Calculated properties

Q: What does SevenNet-l3i5 (machine-learned potential) give for the (001) surface of wilkmanite (Ni₃Se₄) (5.3 Å thick)?
A: The E_surf is 0.6 J m-2.

Q: What does HSE06 hybrid DFT give for the (0001) surface of α-quartz O₂Si in P3₂21, #154 (5.5 Å thick)?
A: The ionization potential is 9.5 eV.
As measured, O2Si (amorphous) has an ionisation energy of 9.4 eV.

Q: What does PBE0@PBE give for 2H-SiC in P63mc?
A: The calculated Eg is 3.8 eV.
Measurements on SiC (P63mc) find a band gap of 3.3 eV (2H, 298 K, indirect, approximate).

Q: What does DFT (PBEsol) give for the (010) surface of GeNi₂SiTi₂ in P2₁/m, #11 (7.3 Å thick)?
A: The density of electronic states g(E) within roughly 0.2 eV on either side of the Fermi level is 1.029 states/eV per atom.

Q: What does HSE06@PBE give for a sheet of ZrSn2S6 in C2/m (1 layer)?
A: The electron affinity χ is 5.3 eV.

Task: estimate the revPBE+D3(BJ) result for the (112̄0) surface of AgAl in P6̄m2, #187 (4.4 Å thick) (remark: doubtful).
Answer: density of electronic states g(E) within roughly 0.2 eV on either side of the Fermi level 0.529 states/eV per atom

Q: What does HSE06@PBE give for the (100) surface of GeO₄Sn in P4̄2₁m, #113 (9.2 Å thick)?
A: The calculated Eg^dir is 3.340 eV.

Q: What does DFT-LDA give for a neutral Ni-on-Fe antisite in NiFe in R-3m (32-atom cell)?
A: The density of electronic states g(E) within roughly 0.4 eV on either side of the Fermi level is 1.268 states/eV per atom, the electron spin polarization in an energy window around EF is -27.01 %, the total spin moment ms of the cell is 45.81 μ_B and the highest spin moment of any atom is 2.281 μ_B.

Task: estimate the DFT-LDA result for a two-dimensional (2D) nanosheet of B₂S₂Te in P3̄m1, #164 (N = 2 layers) (remark: doubtful: differences from other cells or methods may come from unequal k-meshes, smearings or other settings).
Answer: density of electronic states g(E) within roughly 0.2 eV on either side of the Fermi level 0.300 states/eV per atom

Task: estimate the DFT (PBEsol) result for CHfN₂Zr₂ in P3̄m1, #164.
Answer: compression modulus 259 GPa

Q: What does DFT (PBEsol) give for BaPd2PAs in P4mm?
A: The E_f is -0.8 eV per atom.

Q: What does PBE+D3(BJ) give for rock-salt SrO in Fm-3m?
A: The me* is 0.53 m_e.
Measurements on it find an electron mass of 0.77 m_e (polaron, Hall mobility).

Q: What does DFT (PBEsol) give for the (010) surface of LiAgCo2O4 in C2/m (5.7 Å film)?
A: The ionization potential is 4.5 eV.

Task: estimate the r2SCAN meta-GGA result for Al₄N₅Y in C2/m, #12.
Answer: E_f -1.4 eV per atom

Task: estimate the DFT (PBEsol) result for the point defect v_Nb× in AlNbO₄ in Pnc2, #30 (simulation box of 48 atoms).
Answer: mean outward NN displacement Δr around the defect 0.178 Å and largest displacement magnitude among host-lattice atoms 0.526 Å

Task: estimate the AM05 result for Al₂GaP₃ in P3m1, #156 (remark: doubtful: it includes the strain energy of another functional's geometry).
Answer: E_f -0.5 eV per atom

Q: What does PET-OMAD-S+D3(BJ) (machine-learned potential) give for Al₃As₃GaIn₂P₃ in Cm, #8?
A: The E_f is -0.3 eV per atom.

Task: estimate the PET-OMat-S (machine-learned potential) result for the (010) surface of BiGe₂SbTe₅ in Cm, #8 (9.1 Å thick).
Answer: E_surf 0.1 J m-2

Q: What does r2SCAN meta-GGA give for the point defect Te_Se× (site 3 of 3) in MoSe₃TaTe in P3m1, #156 (pure-element reservoirs, 24-atom supercell) (remark: doubtful: it includes the strain energy of another functional's geometry)?
A: The formation energy E_f is 0.6 eV.

Q: What does DFT (PBE) give for the point defect Fe_Mn in Li₂MgMn₃O₈ in R3̄m, #166 (1 out of 6)?
A: The length of lattice vector a is 5.756 Å, the unit-cell parameter c is 14.69 Å, the average of the 6 shortest interatomic distances from the doping site is 1.911 Å and the relative change in volume per atom is -0.468 %.

Task: estimate the LDA+U result for As₄Fe in C2/c, #15.
Answer: mh* (harmonic average over directions) 0.409 m_e

Q: What does DFT (PBEsol) give for the (11-20) surface of SnGeSTe in R3m (6.2 Å film)?
A: The ionization potential is 4.5 eV.

Task: estimate the DFT (PBEsol) result for Cd2Zn6S6TeSe in Pm.
Answer: crystallographic density Dx 4.788 g/cm³, mean NN distance 2.374 Å, length of lattice vector a 6.841 Å, lattice parameter b 3.954 Å, unit-cell parameter c 13.22 Å and lattice parameter β (conventional cell) 99.89 °

Q: What does HSE06@PBE give for AsGa₂P in C2/m, #12?
A: The calculated Eg is 1.0 eV.
In experiments on AsGa2P (alloy, F-43m), the band gap is 2.0 eV (300 K).

Task: estimate the SevenNet-0 (machine-learned potential) result for the point defect Ni_Si in SiTa₂ in I4/mcm, #140 (1 out of 8).
Answer: ΔE_sub 1.0 eV

Q: What does rSCAN give for the point defect v_Cu× (5-fold site) in Cu₂Sb₂Sr in P4/nmm, #129 (simulation box of 30 atoms)?
A: The density of electronic states g(E) within roughly 0.4 eV on either side of the Fermi level is 0.302 states/eV per atom.

Q: What does DFT (PBE) give for the (110) surface of C₂HfZr in P4/mmm, #123 (4.7 Å thick) (remark: doubtful)?
A: The work function φ is 3.0 eV.

Q: What does MACE-MPA-0 (machine-learned potential) give for LiY3S3Se2 in P-62m?
A: The E_f is -1.5 eV per atom.

Q: What does PBE+D3(BJ) give for a two-dimensional (2D) nanosheet of SSe₃W₂ in C2/m, #12 (layer count 1) (remark: doubtful)?
A: The electron affinity χ is 3.4 eV.

Q: What does MACE-MPA-0 (machine-learned potential) give for MgCdZn2S4 in R3m?
A: The compression modulus is 60 GPa.

Task: estimate the rVV10 result for the (100) surface of TaSiAs in P4/nmm (5.2 Å film).
Answer: density of electronic states g(E) within roughly 0.2 eV on either side of the Fermi level 0.809 states/eV per atom

Q: What does MACE-MPA-0 (machine-learned potential) give for Al₆IrNi₂PtRh₂ in I4mm, #107?
A: The E_f is -0.9 eV per atom.